Computed values

AgPt₅ (space group P4/mmm, #123), on the lattice of AgAl5 | r2SCAN | resistivity from phonons at 300 K (in the basal plane): 16.03 μΩ cm | resistivity from phonons at 300 K (along c): 29.45 μΩ cm | electron-phonon coupling constant λ: 0.525 | electrons' mean free path at 300 K: 6.144 nm
YPdAs (space group P6̄m2, #187) | r2SCAN | resistivity from phonons at 300 K (in the basal plane): 45.02 μΩ cm | resistivity from phonons at 300 K (along c): 32.14 μΩ cm | electron-phonon coupling constant λ: 0.396 | electrons' mean free path at 300 K: 6.216 nm
Cu₃Zn (space group P4/mmm, #123) | PBEsol | resistivity from phonons at 300 K (in the basal plane): 2.910 μΩ cm | resistivity from phonons at 300 K (along c): 2.908 μΩ cm | electron-phonon coupling constant λ: 0.188 | electrons' mean free path at 300 K: 25.67 nm
SrPt₂As₂ (space group I4/mmm, #139) | r2SCAN | resistivity from phonons at 300 K (in the basal plane): 24.76 μΩ cm | resistivity from phonons at 300 K (along c): 37.81 μΩ cm | electron-phonon coupling constant λ: 0.582 | electrons' mean free path at 300 K: 6.300 nm
LaZnSi (space group P6̄m2, #187) | PBEsol | resistivity from phonons at 300 K (in the basal plane): 61.54 μΩ cm | resistivity from phonons at 300 K (along c): 127.1 μΩ cm | electron-phonon coupling constant λ: 0.885 | electrons' mean free path at 300 K: 2.731 nm
ZnZr₃ (space group P6₃/mmc, #194), on the lattice of MgZr3 | r2SCAN (remark: doubtful) | resistivity from phonons at 300 K (in the basal plane): 175.7 μΩ cm | resistivity from phonons at 300 K (along c): 190.4 μΩ cm | electron-phonon coupling constant λ: 1.432 | electrons' mean free path at 300 K: 0.791 nm
Zr2AlN (space group R-3m) | PBEsol | resistivity from phonons at 300 K (in the basal plane): 26.84 μΩ cm | resistivity from phonons at 300 K (along c): 28.32 μΩ cm | electron-phonon coupling constant λ: 0.391 | electrons' mean free path at 300 K: 7.162 nm
Nb2C (space group P-3m1) | PBEsol | resistivity from phonons at 300 K (in the basal plane): 35.98 μΩ cm | resistivity from phonons at 300 K (along c): 33.95 μΩ cm | electron-phonon coupling constant λ: 0.414 | electrons' mean free path at 300 K: 6.969 nm [observed: Nb2C (hcp, P63/mmc): resistivity 65 μΩ cm (298 K)]
Ca₂RuN₂ (space group I4/mmm, #139) | PBEsol | resistivity from phonons at 300 K (in the basal plane): 30.73 μΩ cm | resistivity from phonons at 300 K (along c): 38.97 μΩ cm | electron-phonon coupling constant λ: 0.471 | electrons' mean free path at 300 K: 8.432 nm
LaPd2Ga (space group R-3m), on the lattice of LaPd2Sn | r2SCAN | resistivity from phonons at 300 K (in the basal plane): 21.50 μΩ cm | resistivity from phonons at 300 K (along c): 74.09 μΩ cm | electron-phonon coupling constant λ: 0.661 | electrons' mean free path at 300 K: 4.691 nm
Nb₅WSn₂ (space group P4̄m2, #115) | r2SCAN (remark: doubtful) | resistivity from phonons at 300 K (in the basal plane): 157.2 μΩ cm | resistivity from phonons at 300 K (along c): 210.6 μΩ cm | electron-phonon coupling constant λ: 1.366 | electrons' mean free path at 300 K: 1.030 nm
LaRuIrB₂ (space group I4̄m2, #119) | r2SCAN | resistivity from phonons at 300 K (in the basal plane): 25.22 μΩ cm | resistivity from phonons at 300 K (along c): 31.37 μΩ cm | electron-phonon coupling constant λ: 0.234 | electrons' mean free path at 300 K: 13.01 nm
Ta4ZrVN6 (space group P-6), on the lattice of Ta4NbVN6 | PBEsol | resistivity from phonons at 300 K (in the basal plane): 20.28 μΩ cm | resistivity from phonons at 300 K (along c): 16.51 μΩ cm | electron-phonon coupling constant λ: 0.224 | electrons' mean free path at 300 K: 15.70 nm
WRuNi2 (space group P4/mmm) | r2SCAN | resistivity from phonons at 300 K (in the basal plane): 20.75 μΩ cm | resistivity from phonons at 300 K (along c): 18.66 μΩ cm | electron-phonon coupling constant λ: 0.335 | electrons' mean free path at 300 K: 7.588 nm
LaAgSi (space group I4̄m2, #119) | r2SCAN | resistivity from phonons at 300 K (in the basal plane): 87.54 μΩ cm | resistivity from phonons at 300 K (along c): 209.0 μΩ cm | electron-phonon coupling constant λ: 0.628 | electrons' mean free path at 300 K: 2.571 nm
YCoAl₅ (space group P4/mmm, #123), on the lattice of ScCoAl5 | PBEsol | resistivity from phonons at 300 K (in the basal plane): 6.589 μΩ cm | resistivity from phonons at 300 K (along c): 18.04 μΩ cm | electron-phonon coupling constant λ: 0.169 | electrons' mean free path at 300 K: 20.12 nm
CaAg₃Si (space group I4mm, #107) | r2SCAN | resistivity from phonons at 300 K (in the basal plane): 22.77 μΩ cm | resistivity from phonons at 300 K (along c): 17.96 μΩ cm | electron-phonon coupling constant λ: 0.499 | electrons' mean free path at 300 K: 6.753 nm
WC-type ruthenium monoboride | PBEsol | resistivity from phonons at 300 K (in the basal plane): 4.730 μΩ cm | resistivity from phonons at 300 K (along c): 17.35 μΩ cm | electron-phonon coupling constant λ: 0.222 | electrons' mean free path at 300 K: 17.61 nm
HfZr₄TaN₆ (space group P3m1, #156) | r2SCAN | resistivity from phonons at 300 K (in the basal plane): 76.14 μΩ cm | resistivity from phonons at 300 K (along c): 21.38 μΩ cm | electron-phonon coupling constant λ: 0.627 | electrons' mean free path at 300 K: 4.778 nm
Mg₄AgCu (space group I422, #97) | PBEsol | resistivity from phonons at 300 K (in the basal plane): 4.422 μΩ cm | resistivity from phonons at 300 K (along c): 5.552 μΩ cm | electron-phonon coupling constant λ: 0.233 | electrons' mean free path at 300 K: 23.51 nm
Ba₄GeP (space group P4/mmm, #123) | PBEsol (remark: doubtful) | resistivity from phonons at 300 K (in the basal plane): 93.04 μΩ cm | resistivity from phonons at 300 K (along c): 107.9 μΩ cm | electron-phonon coupling constant λ: 0.324 | electrons' mean free path at 300 K: 3.698 nm
Pt₅Au (space group P6̄2m, #189), on the lattice of Pt5Cu | PBEsol | resistivity from phonons at 300 K (in the basal plane): 17.04 μΩ cm | resistivity from phonons at 300 K (along c): 22.04 μΩ cm | electron-phonon coupling constant λ: 0.561 | electrons' mean free path at 300 K: 3.780 nm
TiNbAlC (space group P3̄m1, #164) | PBEsol | resistivity from phonons at 300 K (in the basal plane): 13.95 μΩ cm | resistivity from phonons at 300 K (along c): 131.7 μΩ cm | electron-phonon coupling constant λ: 0.185 | electrons' mean free path at 300 K: 12.58 nm [observed: TiNbAlC (P63/mmc): resistivity 78 μΩ cm (300 K)]
HfTaNb (space group P3m1, #156) | r2SCAN | resistivity from phonons at 300 K (in the basal plane): 78.35 μΩ cm | resistivity from phonons at 300 K (along c): 44.16 μΩ cm | electron-phonon coupling constant λ: 1.467 | electrons' mean free path at 300 K: 1.619 nm [observed: HfTaNb (alloy, Im-3m): electron–phonon coupling constant 0.868 (by McMillan's formula, McMillan formula)]
PdCu₃ (space group P6₃/mmc, #194) | r2SCAN | resistivity from phonons at 300 K (in the basal plane): 3.048 μΩ cm | resistivity from phonons at 300 K (along c): 2.859 μΩ cm | electron-phonon coupling constant λ: 0.124 | electrons' mean free path at 300 K: 30.97 nm
SrPtAl₃ (space group I4mm, #107) | r2SCAN | resistivity from phonons at 300 K (in the basal plane): 13.85 μΩ cm | resistivity from phonons at 300 K (along c): 15.00 μΩ cm | electron-phonon coupling constant λ: 0.370 | electrons' mean free path at 300 K: 9.960 nm
barium silicide (space group P6₃/mmc, #194) | PBEsol | resistivity from phonons at 300 K (in the basal plane): 26.60 μΩ cm | resistivity from phonons at 300 K (along c): 32.29 μΩ cm | electron-phonon coupling constant λ: 0.351 | electrons' mean free path at 300 K: 8.631 nm
NiTaP₂ (space group P6₃/mmc, #194) | r2SCAN | resistivity from phonons at 300 K (in the basal plane): 23.89 μΩ cm | resistivity from phonons at 300 K (along c): 9.570 μΩ cm | electron-phonon coupling constant λ: 0.328 | electrons' mean free path at 300 K: 9.234 nm
Ti2Mo2Ru (space group I4/mmm) | r2SCAN | resistivity from phonons at 300 K (in the basal plane): 5.355 μΩ cm | resistivity from phonons at 300 K (along c): 18.80 μΩ cm | electron-phonon coupling constant λ: 0.197 | electrons' mean free path at 300 K: 16.32 nm
HfTa₃C₂N₂ (space group P3m1, #156) | r2SCAN | resistivity from phonons at 300 K (in the basal plane): 59.23 μΩ cm | resistivity from phonons at 300 K (along c): 60.48 μΩ cm | electron-phonon coupling constant λ: 0.779 | electrons' mean free path at 300 K: 2.761 nm
ZrNb₂N₃ (space group P6̄m2, #187) | r2SCAN | resistivity from phonons at 300 K (in the basal plane): 35.08 μΩ cm | resistivity from phonons at 300 K (along c): 80.29 μΩ cm | electron-phonon coupling constant λ: 0.400 | electrons' mean free path at 300 K: 6.045 nm
MgPd₅Al₄ (space group P4/mmm, #123) | r2SCAN | resistivity from phonons at 300 K (in the basal plane): 7.412 μΩ cm | resistivity from phonons at 300 K (along c): 10.54 μΩ cm | electron-phonon coupling constant λ: 0.392 | electrons' mean free path at 300 K: 14.18 nm